Simulation summary

compound, symmetry, system, measured, functional, calculated band gap [eV]
ordered Sc0.75Al0.25N, #65, "ε = +2% along [001], all other strain components zero", -, HSE06, 1.23
CrNb3N4, R-3m, -, -, PBE, 0.00
NbZr2N3, #164, -, -, AM05, 0.00
Zn3CdS3Se, #156, -, -, PBE0@PBE, 3.21
ordered Ca0.75Sr0.25, #194, -, -, PBE+D3, 0.00
β-NaS, -, at 6 GPa, -, r2SCAN, 1.67
LiNbO2, P3m1, at 4 GPa, -, rev-vdW-DF2, 0.00
Ti2CaBaO6, #225, "biaxial ε∥ = +0.75%, (111) plane", -, PBE0, 3.92
PbAs2O6, #162, in the HgAs2O6 lattice, -, HSE06@PBE, 2.87
Sn2Cd2Se3Te, Pmmm, +2.25% biaxial strain in the (001) plane, -, PBE, 0.00
cubic perovskite AlLaO3, -, -, "AlLaO3 (R-3c): band gap = 5.6 eV (single crystal, optical measurement)", HSE06, 4.91
ordered Mg0.75Zn0.25O, #65, -, -, PBE0, 5.96
AlGa2P3, #119, "biaxial ε∥ = -1.5%, (001) plane", -, HSE06@PBE, 2.13
orthorhombic SiSe2, #72, "+3% biaxial strain parallel to (100), zero out-of-plane strain", unstrained SiSe2 (phase not stated): band gap = 2.4 eV, PBEsol+D3(BJ), 1.76
HfSiO4, #26, -, HfSiO4 (amorphous): band gap = 6.0 eV, PBE0, 7.08
CdBr2, -, sheet, -, WC, 3.33